DFT results

Within DFT-PBEsol, W3MoO12 [I4mm] (+2% biaxial strain in the (110) plane, other dimensions held) is found to have a theoretical min. direct gap of 0.313 eV. C6H3Cl2NO2 [P21/m] (at 6 GPa) was studied in HSE06+D3(BJ), where its theoretical min. direct gap equals 3.041 eV. Within DFT-HSE06, Ge₃PbTe₄ [Pm] (remark: doubtful: the cells may differ in a second way, such as a distortion that only some of them made, so their differences needn't come from the stated change) is found to have a theoretical min. direct gap of 1.095 eV and a median photon energy hν for optical transitions of 2.519 eV. Within MN15, ordered Ga₀.₆Al₀.₄P₀.₈Sb₀.₂ [Imm2] ((001) biaxial strain, ε = +3%) is found to have a theoretical min. direct gap of 2.737 eV. Within r2SCAN0, WAlO4 [C2/m] is found to have a theoretical min. direct gap of 3.350 eV. C₂H₂N₂O [Pnma] was studied in r2SCAN+D3(BJ), where its theoretical min. direct gap equals 4.287 eV. Within LAK, Tl2RbAsF6 [Fm-3m] (on the lattice of Cs2RbAsF6) is found to have a theoretical min. direct gap of 3.125 eV. rutile-type zirconium dioxide was studied in DFT (LDA), where its theoretical min. direct gap equals 3.543 eV. Experiment gives ZrO2 (monoclinic, P21/c) a smallest direct gap of 5.3 eV (electron energy loss spectroscopy). Al₃As₆Ga₂In [P3m1] (uniaxial strain ∥ [11-20]: +0.8%) was studied in r2SCAN+D3(BJ), where its theoretical min. direct gap equals 0.955 eV. Within DFT-HSE06, TiRuAl2 [F-43m] (+2.25% biaxial strain in the (111) plane, other dimensions held) is found to have a theoretical min. direct gap of 0.771 eV, a reciprocal of the direction-averaged inverse hole effective mass of 0.519 mₑ, a strain energy E_s of 17.44 meV/atom and an average in-plane stress (tensile positive) of 8.896 GPa. Within DFT-HSE06, Ba₆O₁₅Pd₅ [R32] (remark: doubtful: a missing or small moment may come from starting with too little spin, or none) is found to have a theoretical min. direct gap of 1.265 eV. Within DFT-r2SCAN, Cu4Zr2Te5S [Cm] (+4.5% biaxial strain in the (001) plane, other dimensions held) is found to have a theoretical min. direct gap of 0.615 eV. N-niobium(V) oxide ((001) biaxial strain, ε = -3.6%) was studied in DFT-HSE06, where its theoretical min. direct gap equals 3.751 eV, its strain energy E_s equals 47.69 meV/atom and its average in-plane stress (tensile positive) equals -14.88 GPa. Experimentally, unstrained Nb2O5 (orthorhombic, Pbam) has a band gap of 3.5 eV. Within HSE06+D3, C₄H₁₀N₂O₂ [Pnma] ((100) biaxial strain, ε = +1.6%) is found to have a theoretical min. direct gap of 6.117 eV, a reciprocal of the direction-averaged inverse hole effective mass of 3.553 mₑ, a strain energy E_s of 0.507 meV/atom and an average in-plane stress (tensile positive) of 0.779 GPa. Br₆CsI [P-1] (relaxed from P-1) was studied in TM, where its theoretical min. direct gap equals 1.923 eV. PtS₆Sn₂ [C2/m] ((001)-plane biaxial strain: -1.5%, cell clamped out of plane) was studied in HSE06+D3, where its theoretical min. direct gap equals 2.493 eV, its strain energy E_s equals 3.799 meV/atom and its average in-plane stress (tensile positive) equals -1.740 GPa.